DFT results

crystal & symmetry & functional & computed energy gap [eV] & expt. \\
\hline
K1 N2 Ta1 & R-3m, #166 & r2SCAN meta-GGA & 1.45 & K1 N2 Ta1 (Pbca): band gap 2.5 eV (powder, diffuse reflectance) \\
Ba16Y7AuMo8O48 & C2/m & r2SCAN+U & 0.99 & - \\
ordered Mg0.8Cd0.2Te & P3m1, #156 & r2SCAN+rVV10 & 2.13 & - \\
PbTiO4 & I41md & HSE06 hybrid DFT & 2.69 & - \\
As20 Ga19 Sb1 & I-4, #82 & r2SCANh & 0.58 & - \\
Ga2 S2 Se1 & Cmc2_1, #36 & HSE06 hybrid DFT & 2.14 & - \\
Mn1 Na1 O8 W2 & P-1, #2 & HSE06 hybrid DFT & 3.01 & - \\
Ag3AuSe2 & I4132 & HSE06 hybrid DFT & 0.93 & band gap 0.9 eV (powder, diffuse reflectance) \\